Simulation summary

Sc2Hf2Zr [R-3m], neutral Zr(Sc) center, 35 atoms/cell; HSE06; density of electronic states g(E) within roughly 0.4 eV on either side of the Fermi level: 1.096 states/eV per atom
V2Pt9Ag [P4/mmm], neutral Vac(Pt) center (site 2 of 4), 24 atoms/cell; PBEsol+DMFT; maximum dynamically screened moment of a d shell in the paramagnetic state: 0.706 Bohr magnetons; largest instantaneous d-electron local moment: 1.988 Bohr magnetons
Pt [Fm-3m], (311) surface, 5.9 Å film; BEEF-vdW; surface energy γ: 1.79 J m⁻² [observed: Pt (Fm-3m): mean surface energy 2.28 J/m² (at the melting point)]
In7GaAs5Sb3 [R3m], neutral As interstitial, 48-atom cell; r²SCAN; maximum host-atom displacement: 1.843 Å
SrAuP [I-4m2]; r2SCAN+SOC; density of electronic states g(E) within roughly 0.2 eV on either side of the Fermi level: 0.153 states/eV per atom
Pt2SSe3, sheet; rVV10; ionization potential (IP): 5.93 eV
LaPt4Al3 [R-3m], Sn(Al) center (8-fold site), 1 in every 21 substituted; optB88-vdW (remark: doubtful: it includes the strain energy of another functional's geometry); substitution energy: 3.07 eV
hexagonal Nb5Ge3; AM05; density of electronic states g(E) within roughly 0.4 eV on either side of the Fermi level: 0.747 states/eV per atom
LaPd2GeSb [Cmme], Pb(Ge) center, 1 in every 6 substituted; PBEsol; substitution energy: 1.06 eV
Ru3CoNi2 [Cm], (010) surface, 7.8 Å film; BEEF-vdW; calculated energy gap: 0.00 eV
Ir2CuPd [F222]; PET-OMat-S (machine-learned potential); atomic volume: 14.0 Å3/atom
Hf4Co2CuRh [P4/mmm]; MS-PBEl (remark: doubtful: the cells may be in different spin or electronic states, so their differences needn't come from the stated change); density of electronic states g(E) within roughly 0.4 eV on either side of the Fermi level: 0.690 states/eV per atom
Ta4Ga2C [Pbam], (100) surface, 10.8 Å film; HSE06; calculated energy gap: 0.00 eV
SnZnO2 [Pm], (010) surface plane, 8.5 Å thick film; r²SCAN; E_vac − E_CBM: 3.19 eV
RuFe2Al3 [P4/mmm], neutral Fe(Ru) center, relative to the pure elements, supercell of 24 atoms; TPSS (remark: doubtful: it includes the strain energy of another functional's geometry); formation energy: 0.87 eV
MnFe2Al3 [P4/mmm], (101) surface, 5.4 Å film; r²SCAN (remark: doubtful); work function φ: 4.34 eV
CoNi2Zn [P4/mmm], (110) surface, 7.1 Å film; optPBE-vdW; density of electronic states g(E) within roughly 0.2 eV on either side of the Fermi level: 0.989 states/eV per atom; near-E_F spin polarization: -61.08 %; maximum site-projected spin moment: 1.861 Bohr magnetons
KErTe2 [R-3m]; PBEsol; atomic volume: 34.3 Å3/atom [observed: volume 34.06 Å³/atom (diffraction)]
CaRuO3 [Pnma], (001) surface plane, 10.6 Å thick film; r²SCAN (remark: doubtful: the result may have an error that comes from the set-up or the analysis); maximum site-projected spin moment: 1.264 Bohr magnetons
Ba4InO, (001) film, about 9 Å thick (on the ordered crystal's own axes); rev-vdW-DF2; work function φ: 2.03 eV
Ga7AlP4As4 [P3m1], Si(As) center (site 4 of 4), 1 in every 12 substituted; TPSS (remark: doubtful: it includes the strain energy of another functional's geometry); substitution energy: 1.39 eV
V3Cr5 [Im-3m]; LDA; density of electronic states g(E) within roughly 0.4 eV on either side of the Fermi level: 0.782 states/eV per atom
La2Ti2SiO9 [C2/m]; r²SCAN; unit cell dimension a: 17.04 Å; lattice constant b: 5.754 Å; cell parameter along the c axis: 7.644 Å; β (conventional cell): 111.2 ° [observed: a = 17.029, b = 5.742, c = 7.631 Å (diffraction structure determination, on the paper's own axes)]
ScCu5Ga7 [C2], neutral C(i) center, relative to the pure elements, supercell of 26 atoms; r²SCAN; formation energy: 2.90 eV
V3Au2 [I4/mmm]; PET-MAD-S 1.6 (machine-learned potential); bulk modulus: 158 GPa
stannite-type Cu2ZnSnS4; HISS; calculated largest gap near E_F: 1.908 eV; calculated gap between the highest occupied and lowest unoccupied levels: 1.908 eV
Ti2ZrMoC4 [R3m], (11-20) surface plane, 6.2 Å thick film; HSE06; work function φ: 3.46 eV
Zr4PtGa3 [P4/mmm]; r²SCAN; unit cell dimension a: 3.041 Å; cell parameter along the c axis: 16.00 Å; mass per unit volume: 8.633 g cm⁻³; average nearest-neighbour interatomic distance: 2.929 Å; mean Ga–neighbor distance (12 nearest neighbors): 2.979 Å
Ra2NaAg3Si2S8 [P2]; PET-MAD-S 1.6 (machine-learned potential); atomic volume: 24.6 Å3/atom
Hf4ZnInC2 [P-6m2], (11-20) surface plane, 4.9 Å thick film; PET-MAD-S 1.6 (machine-learned potential); surface energy γ: 2.26 J m⁻²
MgZn3O4 [P21/m], (010) surface, 4.5 Å film; PBEsol; calculated energy gap: 0.00 eV [observed: Mg0.25Zn0.75O (alloy, wurtzite, P63mc): band gap 3.8 eV (film, 300 K, optical absorption)]
CrPt6Au [P4/mmm], Ga(Au) center, 1 in every 4 substituted; r2SCAN+rVV10; substitution energy: -1.83 eV